We ran PET-OMat-S (machine-learned potential) on a sheet of USbAsO6 (+1% biaxial strain in its plane) and found that its energy relative to the unstrained cell is 1.138 meV/atom and its mean in-plane stress, positive in tension is 0.593 N/m.
We ran r2SCAN on AuTlI4 (C2/m) (at 0.5 GPa) and found that its median energy of the optical transitions is 2.392 eV.
We ran MS-PBEl on Ti5Ni3Pd3Al (Imm2) and found that its calculated band gap is 0.00 eV.
When hexagonal GaAu₂Mg (P6₃/mmc, hexagonal) (under biaxial strain of +1.5% in the (112̄0) plane) is calculated with WC, the volume is 18.4 Å³/atom. Measurements on unstrained GaAu2Mg (P63/mmc) find a volume of 17.91 Å³/atom (297 K, diffraction).